{"formula": "HfMoO5 (hafnium molybdenum oxide)", "sg": "Pmn21", "case": "(100) face, 9.6 Å thick", "xc": "DFT (PBEsol)", "calculated smallest direct gap [eV]": 1.676}
{"formula": "h-BN-type MgO(10-10) surface", "case": "15.1 Å thick", "xc": "HSE06@PBE", "calculated smallest direct gap [eV]": 4.684, "lab value": "bulk MgO (Fm-3m): band gap = 7.7 eV (approximate)"}
{"formula": "SrMgSeTe(11-20) surface", "sg": "R3m", "case": "6.5 Å thick", "xc": "GLLB-SC", "calculated smallest direct gap [eV]": 4.362}
{"formula": "MgZn2Te3 (magnesium zinc telluride)", "sg": "P3m1", "case": "(11-20) face, 8.7 Å thick", "xc": "DFT-LDA", "calculated smallest direct gap [eV]": 1.867}
{"formula": "LuCuS2 (lutetium copper sulfide)", "sg": "P3m1", "case": "(11-20) face, 3.8 Å thick", "xc": "DFT (PBEsol)", "calculated smallest direct gap [eV]": 1.995}
{"formula": "rutile SnO2", "xc": "HSEsol", "calculated smallest direct gap [eV]": 2.731, "lab value": "band gap = 3.6 eV (bulk)"}
{"formula": "monoclinic ZrO2(010) surface", "case": "10.4 Å thick", "xc": "HSE06 hybrid DFT", "remark": "doubtful: the cell's symmetry or starting geometry may have kept it from a lower structure", "calculated smallest direct gap [eV]": 3.078, "lab value": "bulk ZrO2 (monoclinic, P21/c): smallest direct gap = 5.3 eV (electron energy loss spectroscopy)"}
{"formula": "CaMgO4 (calcium magnesium oxide)", "sg": "P21/c", "case": "(001) face, 7.7 Å thick", "xc": "DFT (PBEsol)", "calculated smallest direct gap [eV]": 3.140}
{"formula": "α-cristobalite SiO2", "sg": "P41212", "case": "(001) surface, 5.3 Å film", "xc": "DFT (PBEsol)", "calculated smallest direct gap [eV]": 3.393, "lab value": "bulk SiO2 (P42/mnm): optical gap = 8.75 eV (single crystal, 290 K, optical absorption threshold)"}
{"formula": "BiSbSe3", "sg": "R3m", "case": "2D sheet, number of layers: 1", "xc": "rev-vdW-DF2", "calculated smallest direct gap [eV]": 1.091}
{"formula": "β-Ge3N4", "sg": "P63/m", "case": "(0001) surface, 4.6 Å film", "xc": "HSE06 hybrid DFT", "calculated smallest direct gap [eV]": 1.474}
{"formula": "SnSeS", "case": "(110) slab, approximately 8 Å thick, {100} in cubic notation", "xc": "HSE06@PBE", "calculated smallest direct gap [eV]": 1.491}